{"formula": "CaHf2N3", "sg": "Fddd", "xc": "r²SCAN", "net magnetic moment [μB/atom]": 0.00}
{"formula": "Zn16PdSn7O32", "sg": "C2/m", "xc": "r2SCANh", "density [g/cm³]": 6.49}
{"formula": "Sc7Lu2Rb3Te12", "sg": "#12", "xc": "GGA-PBEsol", "surface energy of the lowest termination of the easiest face [J/m²]": 0.31, "work function of the lowest termination of the easiest face [eV]": 1.06}
{"formula": "AlRb3O3", "sg": "#14", "xc": "G0W0@r2SCAN (with r2SCAN's spin-orbit coupling added)", "computed least direct gap by G0W0 with spin-orbit coupling [eV]": 4.88, "computed excess of the least direct gap over the band gap by G0W0 with spin-orbit coupling [eV]": 0.01}
{"formula": "W4VSb", "sg": "#129", "xc": "r²SCAN", "mean surface energy of the equilibrium shape [J/m²]": 0.40, "share of the equilibrium shape on its main form of face [%]": 88, "flatness of the equilibrium shape": 15.09, "elongation of the equilibrium shape": 1, "sphericity of the equilibrium shape": 0.35}
{"formula": "ReDyNa2O6", "sg": "#14", "xc": "r²SCAN", "shear modulus [GPa]": 65, "Young's modulus [GPa]": 159}
{"formula": "Mo3Ta2O14", "sg": "#166", "xc": "r2SCAN+rVV10", "volume [Å³/atom]": 14.9}
{"formula": "AgTl3I4(121) surface", "sg": "#59", "xc": "r2SCAN+rVV10", "surface energy [J/m2]": 0.28}
{"formula": "Ru3BiO9", "sg": "#148", "xc": "r2SCAN+rVV10", "formation energy [eV/atom]": -1.12}
{"formula": "CdMgBi2CaI2Br10", "sg": "#5", "xc": "HSE", "computed band gap [eV]": 3.48}
{"formula": "Tc3Ni", "sg": "P63/mmc", "case": "(10-10) surface, no spin", "xc": "r²SCAN", "work function [eV]": 4.77}
{"formula": "Au4Ag4As(301) surface", "sg": "#139", "case": "slab: large", "xc": "r²SCAN", "adsorption energy of COOH by r2SCAN [eV]": -0.54, "adsorption energy of HCOO by r2SCAN [eV]": -0.88, "adsorption energy of COOH less that of HCOO by r2SCAN [eV]": 0.33}
{"formula": "ZrGeO4", "sg": "#88", "xc": "HSE", "computed band gap [eV]": 5.78}
{"formula": "CuNi2Si", "sg": "#139", "xc": "GGA-PBEsol", "formation energy [eV/atom]": -0.41}
{"formula": "CdLi2SiS4(120) surface", "sg": "#31", "xc": "r²SCAN", "surface energy [J/m2]": 0.33}
{"formula": "Sr3As2S6", "sg": "#15", "xc": "optB86b-vdW", "formation energy [eV/atom]": -1.30}
{"formula": "Zr35Po", "sg": "#187", "xc": "r²SCAN", "volume [Å³/atom]": 23.5}
{"formula": "ZnBaSi", "sg": "#187", "xc": "r²SCAN", "volume [Å³/atom]": 26.7, "lab value": "ZnBaSi (P63/mmc): volume = 26.90 Å³/atom (diffraction)"}
{"formula": "In6Pd4RhLi5(111) surface", "sg": "#216", "xc": "r²SCAN", "adsorption energy of whole CH4 in r2SCAN [eV]": -0.11}
{"formula": "brucite MgO2H2", "sg": "#164", "xc": "r²SCAN", "bulk modulus [GPa]": 54, "lab value": "bulk modulus = 39.6 GPa (brucite (CdI2-type, trigonal), 300 K, synchrotron powder X-ray diffraction under pressure)"}
{"formula": "BiGa4In12P15", "sg": "#217", "xc": "r²SCAN", "shear modulus [GPa]": 37, "Young's modulus [GPa]": 94}
{"formula": "V3Cr2Sc3Co4O16", "sg": "#3", "xc": "HSE", "computed band gap [eV]": 2.78}
{"formula": "defect chalcopyrite CdAl2Te4", "sg": "I-4", "xc": "a search for surface states (r2SCAN+rVV10)", "remark": "may differ on a face or cut of like energy", "computed reach of empty surface states into the gap [eV]": 0.00, "computed reach of filled surface states into the gap [eV]": 0.66, "computed part of the gap that surface states fill [eV]": 0.66}
{"formula": "ScMo2N4", "sg": "P63/mmc", "case": "(0001) surface", "xc": "r²SCAN", "work function [eV]": 7.08}
{"formula": "W4Bi11YTe4O42", "sg": "#1", "case": "v(O)^0", "xc": "r2SCAN+U", "change of the net moment by a vacancy [μB]": 0.00}
{"formula": "Ra2Ba2O7", "sg": "#51", "xc": "r2SCANh", "net magnetic moment [μB/atom]": 0.00}
{"formula": "BeTa4Si3As4", "sg": "#111", "xc": "r²SCAN", "net magnetic moment [μB/atom]": 0.00}
{"formula": "Cr3BO6", "sg": "#62", "xc": "r²SCAN", "remark": "the magnetic order is undecided", "largest atomic moment [μB]": 2.31, "magnetisation [T]": 0.00, "lead of parallel spins over the best other order [meV per magnetic atom]": -36}
{"formula": "In2CdCsAs3(212) surface", "sg": "#131", "xc": "r²SCAN", "remark": "perhaps lowered by a distortion", "surface energy [J/m2]": 0.36}
{"formula": "SnBe6Zn6CuS14", "sg": "#146", "xc": "r2SCANh", "computed band gap with spin-orbit coupling [eV]": 1.23, "density [g/cm³]": 3.62, "energy above competing phases [meV/atom]": 96}
{"formula": "Ga3ZnHgAs3Se2", "sg": "#8", "xc": "r2SCAN+rVV10", "bulk modulus [GPa]": 68}
{"formula": "SnGa2MgLi4O8", "sg": "#78", "xc": "r²SCAN", "volume [Å³/atom]": 9.3}